First-principles data

DFT (r2SCAN) run on YCu₃Se₃ (R3̄) finished: static εr = 16.6
r2SCAN+rVV10 run on ErAgTe₂ (P4̄2₁m) finished: largest eigenvalue of κ_lat (r2SCAN, phonon BTE, T = 300 K) = 1.26 W/m-K
Meep, on r2SCAN run on SrAg₄Ge₂ (Cmmm) finished: wire grid polarizer contrast ratio at 193 nm = 9.7 dB, transmittance of the wire-grid polariser at a wavelength of 193 nm = 23 %
ensemble Monte Carlo (on r2SCAN's valleys corrected by HSE06) run on HfSnO4 (Pmma), bands: hse06, direction: fastest, kelvin: 300, field: 300, length: 50 finished: electron vd,max = 2.28 10⁷ cm/s, field E at which electron vd reaches 90% of v_max = 470 kV/cm, threshold field Eth for peak electron velocity = 670 kV/cm, electron drift velocity reduction from E_peak to 2E_peak = 26 %, electron drift velocity vd at E = 300 kV/cm = 1.65 10⁷ cm/s, average electron energy at 300 kV/cm = 0.088 eV
DFT (r2SCAN) run on ScAgSn₂ (P4/mmm), (211) surface plane finished: surface energy σ = 0.70 J m-2
PBEsol, with the gap widened to HSE06's run on SrMg₂P₂ (P3̄m1) finished: ion-clamped dielectric constant (Eg increased to the HSE06 value) = 7.1, static relative permittivity εr with the bandgap opened to match HSE06 = 14.1
DFT (r2SCAN) run on Ta₄NiGa (P4/mcc) finished: calculated density = 14.60 g/cm3, energy relative to competing phases = -6 meV atom⁻¹, cohesive energy (E_coh) = 6.84 eV per atom, Fermi-level density of states = 0.50 per eV per atom
DFT (r2SCAN) run on BaCoTeO₆ (P312) finished: phonon MFP at 50% of cumulative κL at 300 K from the Boltzmann transport equation with r2SCAN = 21.2 nm, 4-phonon to total scattering rate ratio for heat-carrying modes (phonon BTE, r2SCAN, 300 K) = 5.5 %
hybrid DFT (HSE06) run on Ti₂Si₂O₇ (C2/m) finished: ε∞ = 3.40, lowest Γ-point optical vibrational wavenumber = 152 1/cm, highest Γ-point phonon frequency including LO–TO splitting = 1251 1/cm
DFT (r2SCAN) run on M'-type yttrium tantalate finished: average volume per atom = 12.3 Å³ per atom; vs expt.: volume 12.21 Å³/atom (diffraction)
DFT (r2SCAN) run on Li₂HgSiO₄ (I4̄2m) finished: calculated density = 5.75 g/cm3, energy relative to competing phases = 22 meV atom⁻¹, cohesive energy (E_coh) = 4.59 eV per atom
DFT (r2SCAN) run on scheelite-type praseodymium(III) arsenate finished: largest eigenvalue of κ_lat (r2SCAN, phonon BTE, T = 300 K) = 9.10 W/m-K